DFT results

With r²SCAN, we obtain for ordered Cd0.2Hg0.6Zn0.2Se (Imm2, orthorhombic) (under an applied pressure of 2 GPa) (remark: without LO-TO splitting) a top zone-centre optical mode of 210 cm⁻¹.
With PBEsol, we obtain for TiZnCu2S2Se2 (Fmm2, orthorhombic) a frequency of the lowest Γ-point optical mode (negative values denote imaginary frequencies) of 56.39 cm⁻¹.
With PBEsol, we obtain for Zn3Cd3S5Se (P3m1, trigonal) a formation energy per atom of -0.69 eV per atom.
With HISS, we obtain for CuLa2SbS5 (Ima2, orthorhombic) a computed Eg^dir of 3.111 eV. In the lab, it shows a band gap of 2.06 eV.
With HSE06, we obtain for ordered Hg0.6Zn0.4Te (R3m, rhombohedral) a computed Eg^dir of 0.556 eV.
Calculations on HgCd3S2Te2 (P3m1) with PBEsol yield a bulk elastic modulus of 48 GPa.
Calculations on Sn3Al2Ba (P6/mmm, hexagonal) (fixed BaGa2Sn3 cell) with HISS+SOC yield a computed bandgap of 0.00 eV.
Calculations on YInS2 (R-3m) (on the lattice of ScInS2) with HSE06 yield a frequency of the lowest Γ-point optical mode (negative values denote imaginary frequencies) of 57.83 cm⁻¹.
With MACE-MPA-0 (machine-learned potential), we obtain for TaNb2TiC3 (R3m, rhombohedral) a frequency of the lowest Γ-point optical mode (negative values denote imaginary frequencies) of 83.65 cm⁻¹.
Calculations on NbGaO4 (I-4m2, tetragonal) with PBEsol yield a frequency of the lowest Γ-point optical mode (negative values denote imaginary frequencies) of 127.9 cm⁻¹, a Tr(κL)/3 at 300 K of 6.575 W/m·K, a lattice thermal conductivity perpendicular to the c axis at 300 K of 8.508 W/m·K, a c-axis lattice thermal conductivity at 300 K of 2.710 W/m·K, an isotopically pure lattice thermal conductivity κ_pure at 300 K, averaged over x, y and z of 6.583 W/m·K and an average high-frequency dielectric constant of 5.431.
Calculations on Co2HfSi2 (I4/mmm) (-1% biaxial strain in the (110) plane) with PBEsol yield a frequency of the lowest Γ-point optical mode (negative values denote imaginary frequencies) of 141.1 cm⁻¹.
With WC, we obtain for Ti3Se (R-3c) a density of states N(E) averaged over approximately EF ± 0.2 eV of 1.313 states/eV per atom.
With PBEsol, we obtain for Cu2AuPt2 (C2/m, monoclinic) a density of states N(E) averaged over approximately EF ± 0.4 eV of 0.673 states/eV per atom, a modulus of rigidity (Hill average) of 49.08 GPa, an E_Hill of 136.7 GPa, a maximum phonon frequency at Γ (simulation cell) of 200.1 cm⁻¹, a Poisson's ratio (Hill) of 0.393 and an isotropic aggregate VP of 4.062 km/s.
Calculations on rhombohedral Al4C3 (R-3m, rhombohedral) (under uniaxial strain of +2% in the [11-20] direction) with evGW0@r²SCAN yield a computed Eg^dir of 2.850 eV.
With MACE-MPA-0 (machine-learned potential), we obtain for ordered Ga0.5Al0.5BP2 (Pm, monoclinic) an average volume per atom of 15.9 Å3/atom.
With PBEsol, we obtain for GaRhCuTi (F-43m, cubic) (remark: without LO-TO splitting) a top zone-centre optical mode of 242 cm⁻¹.